Simulation summary

HSE predicts that V$_3$CrW$_2$ (Amm2) has a calculated band gap of 0.0 eV.
LDA (VWN) predicts that Sc$_3$Te$_2$Se (P-3m1) has a calculated band gap of 0.0 eV.
In experiments on unstrained CaO (Fm-3m), the band gap is 7.0 eV. LDA (VWN) gives rock-salt quicklime ((111) plane strained biaxially by -3%) a calculated band gap of 3.4 eV.
LDA gives Zr2CuP (Amm2) a calculated band gap of 0.0 eV.
HSE gives BaCa$_3$Se$_4$ (P4/mmm) (at 4 GPa) a calculated band gap of 2.7 eV.
r²SCAN+D3(BJ)+SOC gives YAu$_2$AgGa$_2$ (P-3m1) a calculated band gap of 0.0 eV.
r²SCAN+rVV10 gives indium suboxide (In$_2$O) (P6$_3$mc) (in the unit cell of Sc$_2$O) a calculated band gap of 0.0 eV.
HSE06+D3(BJ) predicts that PtSeTe (P-3m1) (uniaxial strain ε = -1.5% along [1-100]) has a calculated band gap of 0.0 eV.
LDA (VWN) gives InGaAt$_6$ (C2) a calculated band gap of 0.5 eV.
Experiment gives Ni2B (I4/mcm) a band gap of 0 eV (metallic, no gap). HISS predicts that dinickel boride (Ni$_2$B) (I4/mcm) has a calculated band gap of 0.0 eV.
TPSSh gives half-Heusler ScRhTe a calculated band gap of 1.0 eV.
In the lab, KIO3 (P1) shows an optical gap of 4.02 eV (single crystal, 298 K, optical absorption edge). LDA gives KIO3 (R3c) a calculated band gap of 2.1 eV.
HSE predicts that BaZnSi (P-6m2) has a calculated band gap of 0.0 eV.
HSE predicts that MoW3 (Immm) (+2% biaxial strain in the (010) plane, other dimensions held) has a calculated band gap of 0.0 eV.
WC predicts that Ga2AlAs3 (Pmm2) has a calculated band gap of 0.8 eV.
HSE predicts that In6GaNAs6 (R3m) has a calculated band gap of 0.0 eV.